Q: What does SevenNet-l3i5 (machine-learned potential) give for tetragonal Cu₇Ir (P4/mmm, #123) (uniaxially strained by +0.75% along [110])?
A: The energy relative to the unstrained cell is 0.254 meV/atom and the uniaxial stress, positive in tension is 0.864 GPa.

Task: estimate the PBE+D3(BJ) result for monoclinic Ga₂Na₂S₃Se (Pm, #6).
Answer: density of states within about 0.2 eV of the Fermi level 0.119 states/eV per atom

Q: What does PBE give for HgHF (F-43m)?
A: The lowest optical phonon at the zone centre (negative if imaginary) is -369.8 cm⁻¹, the mean electronic relative permittivity is 10.85, the long-wavelength refractive index (mean over directions) is 3.294 and the birefringence (extraordinary less ordinary index) is 0.000.

Measurements on CsI (Pm-3m) find a volume of 47.62 Å³/atom (diffraction).
Q: What does LAK give for CsI (Fm-3m)?
A: The volume is 58.4 Å³ per atom.

Q: What does PBE give for Ge2Si (P3m1)?
A: The elastic constant C33 is 154.9 GPa, the elastic constant C44 is 47.16 GPa, the Poisson's ratio (Hill average) is 0.201, the Vickers hardness (empirical estimate) is 7.907 GPa, the longitudinal speed of sound in a polycrystal is 5.750 km/s and the transverse speed of sound in a polycrystal is 3.518 km/s.

Q: What does PET-OMAD-S (machine-learned potential) give for a freestanding sheet of TaS₂ (in-plane εxx = εyy = +1.2%)?
A: The lowest optical phonon at the zone centre (negative if imaginary) is 229.6 cm⁻¹.

Task: estimate the PBEsol result for MoPtNiAl3 (Amm2).
Answer: density of states within about 0.2 eV of the Fermi level 0.686 states/eV per atom

Q: What does Stillinger-Weber (force field) give for trigonal Cd₆S₅Se (P3m1, #156) (-0.8% (10-10) biaxial strain)?
A: The energy relative to the unstrained cell is 1.319 meV/atom and the mean in-plane stress, positive in tension is -1.050 GPa.

Q: What does MACE-MPA-0 (machine-learned potential) give for ZrTaCN (P4/mmm)?
A: The elastic constant C44 is 146.3 GPa, the Poisson's ratio (Hill average) is 0.274, the longitudinal speed of sound in a polycrystal is 7.177 km/s, the transverse speed of sound in a polycrystal is 4.004 km/s and the elastic Debye temperature is 585.9 K.

Q: What does PET-OMAD-S (machine-learned potential) give for Mg3Sb (Pm-3m)?
A: The longitudinal speed of sound in a polycrystal is 4.042 km/s, the transverse speed of sound in a polycrystal is 1.655 km/s and the elastic Debye temperature is 197.8 K.

Task: estimate the LDA result for orthorhombic AlGaNi₈Y₂ (Cmmm, #65) (+0.5% (010) biaxial strain).
Answer: density of states within about 0.4 eV of the Fermi level 0.658 states/eV per atom

Task: estimate the PBE result for tetragonal KRbCl₂ (P4/mmm, #123) (uniaxially strained by +1% along [100]).
Answer: energy relative to the unstrained cell 0.193 meV/atom and uniaxial stress, positive in tension 0.176 GPa

Measurements on unstrained ZrBaO3 (Pm-3m) find a volume of 14.73 Å³/atom (diffraction).
Q: What does rigid-ion Morse (force field) give for cubic ZrBaO₃ (Pm-3m, #221) (+1.6% (110) biaxial strain)?
A: The volume is 15.1 Å³ per atom.

Q: What does revTPSS give for hexagonal FeSe (P63/mmc)?
A: The net moment is 1.23 μB per atom.

Q: What does PW91 give for Ba3EuSi8 (Cmmm)?
A: The net moment is 0.57 μB per atom.

Task: estimate the MACE-MPA-0+D3(BJ) (machine-learned potential) result for InAlN2 (I-42d) (+3.6% biaxial strain in the (001) plane).
Answer: energy relative to the unstrained cell 15.46 meV/atom and mean in-plane stress, positive in tension 5.188 GPa

In the lab, unstrained CuScS2 (P3m1) shows a volume of 18.40 Å³/atom (diffraction).
Q: What does RPBE give for trigonal CuScS₂ (P3m1, #156) (uniaxially strained by -0.8% along [0001])?
A: The volume is 19.0 Å³ per atom.

Task: estimate the MACE-MPA-0 (machine-learned potential) result for orthorhombic MnLi₂F₄ (Cmmm, #65) (+1% (001) biaxial strain).
Answer: energy relative to the unstrained cell 0.770 meV/atom and mean in-plane stress, positive in tension 1.002 GPa

Q: What does PBEsol give for rhombohedral GeHf₃O₈ (R3m, #160) (remark: doubtful)?
A: The mean distance to the nearest neighbour is 1.847 Å and the lattice constant a is 6.113 Å.

Experiment gives unstrained LaPd2Sb2 (CaBe2Ge2 type, P4/nmm) a band gap of 0 eV (a metal, no gap).
Q: What does optB88-vdW give for LaPd2Sb2 (P4/nmm) (+1% biaxial strain in the (100) plane)?
A: The computed band gap is 0.00 eV.

Task: estimate the PBE result for monoclinic InAl₂GaO₆ (Cm, #8) (-1% (001) biaxial strain).
Answer: energy relative to the unstrained cell 1.509 meV/atom and mean in-plane stress, positive in tension -1.815 GPa

Q: What does GFN1-xTB (tight binding) give for monoclinic SiGe₇ (Cm, #8) (pressure: 4 GPa)?
A: The density of states within about 0.2 eV of the Fermi level is 0.048 states/eV per atom.

Task: estimate the PBE+U result for Ho2Gd3Sn3 (P63/mcm).
Answer: energy of formation -0.71 eV per atom

Task: estimate the SevenNet-l3i5 (machine-learned potential) result for trigonal Mg₄Hg₂Se₅Te (P3m1, #156).
Answer: elastic constant C44 12.87 GPa, Poisson's ratio (Hill average) 0.344, longitudinal speed of sound in a polycrystal 3.528 km/s, transverse speed of sound in a polycrystal 1.720 km/s and elastic Debye temperature 186.5 K